* monoclinic Mg2Si2P3As [C2], Te replacing P (TeP) (site 2 of 2), 1/12 substitution: PBEsol calculated widest gap near the Fermi level 1.027 eV, calculated gap between filled and empty levels 0.000 eV
* Sr3Sc2Cu2O5Se2 [I4/mmm]: HSE06 calculated widest gap near the Fermi level 2.786 eV, calculated gap between filled and empty levels 2.786 eV [expt.: band gap = 2.9 eV]
* SnSb4Se7 [P21/m]: BEEF-vdW calculated widest gap near the Fermi level 0.365 eV, calculated gap between filled and empty levels 0.365 eV
* Y3VO6 [R-3], N substituting for O (site 2 of 2), 1 in 24: r2SCAN+D3(BJ)-ATM calculated widest gap near the Fermi level 1.987 eV, calculated gap between filled and empty levels 0.854 eV
* cubic barium metastannate [Pm-3m], W replacing Ba (WBa), 1/7 substitution: HSE06 (remark: doubtful: the moment doesn't fit the electron count, so bands are partly filled on this k-mesh) calculated widest gap near the Fermi level 1.975 eV, calculated gap between filled and empty levels 0.000 eV, net spin moment of the cell 3.25 μB, largest spin moment on one atom 1.574 μB [expt.: BaSnO3 (cubic perovskite, Pm-3m): band gap = 2.99 eV (single crystal, 298 K, indirect, melt-grown, undoped, optical absorption)]
* orthorhombic scandium aluminum nitride Sc3AlN4 [Pmmm], Ti replacing Sc (TiSc) (site 2 of 2), 1/12 substitution: HSE06 calculated widest gap near the Fermi level 1.068 eV, calculated gap between filled and empty levels 0.000 eV
* orthorhombic LuH2O2Cl [Pnma], S replacing O (SO) (site 1 of 2), 1/16 substitution: r2SCAN+D3(BJ)-ATM calculated widest gap near the Fermi level 4.623 eV, calculated gap between filled and empty levels 4.623 eV
* monoclinic Ag2GeS3 [Cm], O replacing S (OS) (next to 2 Ag and 2 Ge), 1/18 substitution: DD-RSH-CAM calculated widest gap near the Fermi level 2.254 eV, calculated gap between filled and empty levels 2.254 eV [expt.: undoped Ag2GeS3 (Cmc21): band gap = 2.04 eV (powder, UV-vis diffuse reflectance)]
* rhombohedral caesium nickel fluoride [R3m]: r2SCAN calculated widest gap near the Fermi level 3.216 eV, calculated gap between filled and empty levels 3.216 eV
* tetragonal Zn2SnGeN4 [I-4], Sb replacing Ge (SbGe), 1/5 substitution: r2SCAN+rVV10 calculated widest gap near the Fermi level 0.858 eV, calculated gap between filled and empty levels 0.000 eV
* tetragonal Ga2SSe2 [I41md], Ge replacing Ga (GeGa), 1/12 substitution: HSE06 (remark: doubtful: the run may have ended in a false, metastable or unconverged electronic or spin state) calculated widest gap near the Fermi level 1.318 eV, calculated gap between filled and empty levels 0.000 eV, net spin moment of the cell 0.000 μB, largest spin moment on one atom 0.000 μB
* monoclinic yttrium scandium aluminum nitride Y2Sc3AlN6 [C2], neutral Al vacancy (VAl), 48-atom supercell: HSE06 (remark: doubtful: the moment doesn't fit the electron count, so bands are partly filled on this k-mesh) calculated widest gap near the Fermi level 1.135 eV, calculated gap between filled and empty levels 0.000 eV, net spin moment of the cell 2 μB, largest spin moment on one atom 0.580 μB
* Zr3SiO8 [I-42m], S substituting for O (4-fold site), 1 in 32: PBE0 calculated widest gap near the Fermi level 5.316 eV, calculated gap between filled and empty levels 5.316 eV
* In3Al5N8 [Cm]: HSE06 calculated widest gap near the Fermi level 2.833 eV, calculated gap between filled and empty levels 2.833 eV
* tetragonal francium potassium niobium oxide FrK2NbO4 [I-42m], neutral Fr vacancy (VFr), 32-atom supercell: HSE06 calculated widest gap near the Fermi level 4.952 eV, calculated gap between filled and empty levels 0.000 eV, net spin moment of the cell 1 μB, largest spin moment on one atom 0.115 μB
* tetragonal sodium beryllium arsenide NaBe4As3 [P4/mmm], neutral Be vacancy (VBe), 64-atom supercell: BEEF-vdW calculated widest gap near the Fermi level 0.316 eV, calculated gap between filled and empty levels 0.000 eV